[HSE06] monoclinic Nb₂O₆Sr (201̄) (space group C2/m), outermost layer O, subsurface Nb, from the bulk band edges: electron affinity = 5.22 eV
[r2SCAN+rVV10] triclinic C₁₂H₃₆AgBiI₁₂N₄ (001) (space group P1̄), outermost layer I, subsurface I and H, from the bulk band edges: ionization energy = 5.84 eV
[r2SCAN] monoclinic CuO₁₀P₂Ti₂ (space group P2₁/c): net moment = 0.07 μB/atom
[r2SCAN] tetragonal PdSn₃Sr (space group I4mm), Te as a dilute alloying solute (remark: it replaces Sn; with a chemical potential of -0.09 eV for the replaced atom): heat of solution from its element = -0.38 eV
[r2SCAN] orthorhombic CoHfSi (101) (space group Pnma), outermost layer Hf₂Si, subsurface Co: tensile surface stress averaged over directions = 0.9 N/m
[HSE06] hexagonal Br₃CdCs (space group P6₃/mmc), Cs on the Cd site (CsCd) (remark: further charges may be stable): transition level above valence band (0/-1) = 0.63 eV, transition level below conduction band (0/-1) = 3.49 eV
[r2SCAN with HSE06 band edges] tetragonal As₂LaO₂YZn₂ (space group P4mm), Zr incorporated on the Y sublattice (ZrY): transition level above valence band (+1/0) = 1.24 eV, transition level below conduction band (+1/0) = 0.33 eV
[r2SCAN+rVV10] tetragonal Ag₂GaInTe₄ (101) (space group I4̄), outermost layer Te, subsurface Ga, Te and In, from the bulk band edges: ionization energy = 5.24 eV
[r2SCAN] monoclinic Cu₂MgO₈V₂ (001) (space group P2₁/c), outermost layer O, subsurface Mg: tensile surface stress averaged over directions = -0.1 N/m
[r2SCAN+rVV10 with HSE06 band edges] tetragonal InNaS₄Sn (space group I4̄), In on the Na site (InNa) (remark: further charges may be stable): zero phonon line (electron capture at charge +2) = 1.59 eV, relaxation energy (electron capture at charge +2) = 0.54 eV, mean phonon energy (electron capture at charge +2) = 23 meV, classical barrier to nonradiative capture (electron capture at charge +2) = 0.50 eV, emission peak if radiative (electron capture at charge +2) = 1.05 eV, emission width at 300 K (electron capture at charge +2) = 0.41 eV
[r2SCAN+rVV10] monoclinic Ge₄SeTe₃ (010) (space group P2/c), outermost layer Te, subsurface Se: outer atoms move out from slab middle (Te) = 0.14 Å
[r2SCAN+rVV10] monoclinic F₂H₅InN₂ (space group P2₁/c): exfoliation energy = 28.0 meV/Å², exfoliation energy = 45 meV/atom, layer ionisation energy = 6.35 eV, layer electron affinity = 1.81 eV, layer thickness between outermost nuclei = 4.92 Å
[r2SCAN] monoclinic Ag₂S₆TeV₃ (space group Pm): volume = 18.1 Å³/atom; vs expt.: Ag2S6TeV3 (P-62m): volume = 17.74 Å³/atom (293 K, diffraction)
[HSE06] triclinic Cl₄LiMn (space group P1̄): computed layer band gap = 2.55 eV
[r2SCAN] cubic AuCu₄Tb (110) (space group F4̄3m), outermost layer TbCu₂Au, subsurface 2 Cu and, on the other side, outermost layer 2 Cu, subsurface TbCu₂Au: mean surface energy = 1.64 J/m², mean tensile surface stress averaged over directions = 1.3 N/m
[r2SCAN] monoclinic HfO₄Zr (space group Pc), pair made of Ta incorporated on the Hf sublattice and the Hf vacancy (TaHf–VHf), atomically ordered alloy (remark: Ta_Hf–v_Hf(-5) may not be converged; v_Hf can rearrange into a lower defect): binding energy (positive if they attract) (Ta_Hf(-1) + v_Hf(-4) → Ta_Hf–v_Hf(-5)) = -0.18 eV